First-principles data

At the HSE06 hybrid DFT level, Rb4ZrTiAs4 (space group I222) shows a ρ of 3.616 g cm⁻³, a mean distance to the closest neighbouring atom of 2.912 angstrom, a cell parameter a of 6.750 angstrom, a cell length b of 7.619 angstrom, a lattice parameter c of 13.94 angstrom and a mean distance d_avg of the 2 nearest atoms from the As site of 2.544 angstrom.
According to DFT (PBEsol), Ag₂Ga₂STe₃ (space group P1) has an atomic volume of 27.3 Å³/atom.
According to HSE06+BSE, CsK₂AsO₄ (space group I4̄2m) has a lowest direct exciton binding energy of 1.201 eV and a real part of the complex refractive index at 589 nm with excitonic effects of 1.725.
According to PBEsol+SOC, LiLa₂FeO₆ (space group R3̄) (remark: not the ground state) has a magnetization M of 0.30 μ_B/atom.
At the HSE06 hybrid DFT level, V₃W₂ (space group C2/m) shows an enthalpy of formation of -0.07 eV per atom.
At the r2SCAN meta-GGA level, V₆MoFe (space group P4/mmm) (ε_biax = +1.6% in the (001) plane) shows an out-of-plane strain ε⊥ for the (001) orientation of -1.372 %.
According to r2SCAN+rVV10, Cu₂CrSe₄ (space group I4̄2m) (+2% uniaxial deformation along [001]) has a cell parameter a of 5.373 angstrom, a lattice parameter c of 10.75 angstrom, a ρ of 5.294 g cm⁻³, a mean distance to the closest neighbouring atom of 2.294 angstrom, a shortest Cu–neighbor distance in the first coordination shell of 2.363 angstrom and a maximum distance from Cu to its first-shell neighbors of 2.363 angstrom.
At the HSE06 hybrid DFT level, BaSrZn₆In (space group P3m1) shows a theoretical E_gap of 0.00 eV.
At the OFR2 level, Ag₄Cu₅ (space group I4/mmm) (remark: doubtful: it includes the strain energy of another functional's geometry) shows an enthalpy of formation of 0.05 eV per atom.
At the mBJ level, Cs₂SrClI₃ (space group Immm) (with the lattice vectors of Cs₂CaClI₃) shows a theoretical direct band gap of 5.298 eV.
According to DFT (PBEsol), TaV₂P₃ (space group Immm) (pressurized to 3 GPa) has a density of electronic states g(E) within roughly 0.2 eV on either side of the Fermi level of 0.801 states/eV per atom.
At the DFT (PBEsol) level, Co₂Cu₄AgTi (space group Pmm2) shows a density of electronic states g(E) within roughly 0.2 eV on either side of the Fermi level of 0.662 states/eV per atom, a near-EF spin polarization of -39.36 % and a highest spin magnetic moment among all atomic sites of 1.154 Bohr magnetons.
According to r2SCAN meta-GGA, Mg3Hg4Se7 (space group R3m) (R3m order with 43% unlike pairs) has an enthalpy of formation of -0.76 eV per atom.
According to optPBE-vdW, HgCN₂ (space group P2₁/c) has an onset energy of strong light absorption (abs. coeff. 10/μm) of 2.865 eV, a reflectance at 589 nm of 19.20 %, a refractive index at a wavelength of 589 nm of 2.559, an extinction coefficient at 589 nm of 0.046, a refractive index at a wavelength of 193 nm of 2.069 and an extinction coefficient at 193 nm of 1.225.
According to r2SCAN meta-GGA, SrMgCr2O8 (space group I-4m2) has an enthalpy of formation of -2.30 eV per atom.
At the r2SCAN meta-GGA level, NiTa₂Br₁₂ (space group P1̄) shows a magnetization M of 0.13 μ_B/atom.
At the DFT (PBEsol) level, V3B2 (space group P4/mbm) (-1.6% biaxial strain in the (001) plane) shows a refractive index at a wavelength of 589 nm of 3.525 and a refractive index at a wavelength of 193 nm of 1.721.
At the vdW-DF-cx level, NbS₂ (space group R3m) (remark: doubtful: it includes the strain energy of another functional's geometry) shows an enthalpy of formation of -1.32 eV per atom. Experiment gives NbS2 (phase not stated) a formation enthalpy of -356 kJ/mol (298.15 K).
According to AM05, Mg₂Cd₂Zn₃S₇ (space group Cm) (remark: doubtful: it includes the strain energy of another functional's geometry) has an enthalpy of formation of -0.87 eV per atom.
At the optB88-vdW level, PoSe₂ (space group C2/m) shows a lowest zone-center optical phonon frequency (negative if imaginary) of 28.34 cm-1.
At the HSE06 hybrid DFT level, Ge₃Sn₃Si₂ (space group Cm) ((001) biaxial strain, ε∥ = +1.5%, ε⊥ = 0) shows a theoretical E_gap of 0.60 eV.
According to r2SCAN meta-GGA, Cs₂CaMn₂Te₄ (space group C2/m) (ε_biax = +2.4% in the (010) plane) has a maximum distance from Te to its first-shell neighbors of 2.800 angstrom and an out-of-plane strain ε⊥ for the (010) orientation of -1.254 %.
According to SOGGA11, Sr₂ZrTiO₆ (space group C2/m) has an electron effective mass of 0.73 mₑ.
At the DFT (PBEsol) level, Zr3Pt2NiGe3 (space group P3m1) shows an atomic volume of 18.3 Å³/atom.
At the optB88-vdW level, a 2D slab of K₂O (with the lattice vectors of Tl₂O) shows a lowest zone-center optical phonon frequency (negative if imaginary) of 144.8 cm-1.
At the r2SCAN meta-GGA level, Co₂O (space group Pnnm) shows an atomic volume of 10.3 Å³/atom.
According to PET-OMAD-S (machine-learned potential), CsRbLi₂Br₄ (space group Imm2) has an atomic volume of 31.8 Å³/atom.
According to r2SCAN meta-GGA, α-Fe₂O₃ (space group R3̄c) (pressurized to 5 GPa) (remark: doubtful: the run may have ended in a false, metastable or unconverged electronic or spin state) has a theoretical E_gap of 0.00 eV. Measurements on Fe2O3 (R-3c) find an optical gap of 2.15 eV (roughly, at room temperature, from the reflectance spectrum, on a powder).
According to MACE-MPA-0 (machine-learned potential), W2MoCo (space group R-3m) (remark: without LO-TO splitting) has a top zone-centre optical mode of 196 cm-1.
According to MS2, InGaMgO₄ (space group R3m) has an atomic volume of 11.6 Å³/atom.
At the SevenNet-0 (machine-learned potential) level, V₃CdN₂ (space group P6₃/mmc) shows a lowest zone-center optical phonon frequency (negative if imaginary) of 22.51 cm-1.
At the r2SCAN-L level, A15 Cr₃Rh (ε_biax = -1% in the (001) plane) shows an atomic volume of 12.0 Å³/atom.